Calculated properties

r2SCAN meta-GGA run on NaLiMnBr4 [I-4] finished: volume = 32.3 Å³ per atom
r2SCAN+rVV10 run on SrCuCo2F8 [Cmmm] finished: volume = 13.2 Å³ per atom
HSE06 hybrid DFT run on intermetallic TaNb₅In₂ [No. 139] finished: volume = 18.7 Å³ per atom
DFT (PBEsol) run on SnAuPd₃Sr₂Ge₃ [No. 8] finished: volume = 20.5 Å³ per atom
DFT (PBEsol) run on Sc2Co2RhSn2 [Cm] finished: volume = 16.5 Å³ per atom
MACE-MPA-0 (machine-learned potential) run on MgZrO₃ (magnesium zirconium oxide) [No. 148] finished: volume = 12.1 Å³ per atom
PET-OMat-S (machine-learned potential) run on intermetallic Co₄Ni₃Pt₃ [No. 65] finished: volume = 12.4 Å³ per atom
PET-OMat-S (machine-learned potential) run on intermetallic AuCu₄ [No. 87] finished: volume = 13.1 Å³ per atom
DFT (PBEsol) run on AgLuTe₂ (silver lutetium telluride) [No. 164] finished: volume = 26.5 Å³ per atom
HSE06 hybrid DFT run on SiS₂ [No. 33] finished: volume = 22.4 Å³ per atom [experiment: SiS2 (I-42d): volume 21.34 Å³/atom (diffraction)]
r2SCAN meta-GGA run on Hf₉Ta₂NbO₃ (hafnium tantalum niobium oxide) [No. 164] finished: volume = 17.4 Å³ per atom
r2SCAN meta-GGA run on UTi2O6 [C2/m] finished: volume = 12.5 Å³ per atom [experiment: volume 12.45 Å³/atom (diffraction)]